Simulation summary

HSE06 gives Ir3Li in P4/mmm (on the lattice of Ir3Zn) a calculated band-gap energy of 0.00 eV.
HSE06 predicts that Li3LaSb2 in P-3m1 (on the lattice of Li3LaBi2) has a calculated band-gap energy of 0.51 eV.
vdW-DF3-opt2 gives ordered SrCaSi0.5Ge0.5O4 in #5 a calculated band-gap energy of 3.78 eV.
HSE12s+SOC gives TaLa2NaO6 in #14 (biaxially strained by -2.4% in the (010) plane) a calculated band-gap energy of 5.88 eV.
HSEsol+SOC gives LaBaTe2 in #166 (biaxially strained by +2% in the (0001) plane) a calculated band-gap energy of 0.00 eV.
PBEsol predicts that NbCsK2O4 in #82 has a calculated band-gap energy of 3.45 eV.
B1WC predicts that N in Cmcm (-1.5% uniaxial strain along [010]) has a calculated band-gap energy of 9.12 eV. When N2 (Pa-3) is measured, the optical gap is 8.5 eV (film, 6 K, VUV absorption).
HSE12s gives AlCuLaSi2 in #119 a calculated band-gap energy of 0.00 eV.
HSE06 predicts that Li2KBN2 in #139 has a calculated band-gap energy of 4.41 eV.
RS-DDH predicts that ordered Cs0.5Na0.5MgP in #99 has a calculated band-gap energy of 2.06 eV.
PBEsol+DMFT predicts that RuLaAsO in #129 has a calculated band-gap energy of 0.00 eV.
SOGGA predicts that PtCuGa4 in P4/mmm has a calculated band-gap energy of 0.00 eV.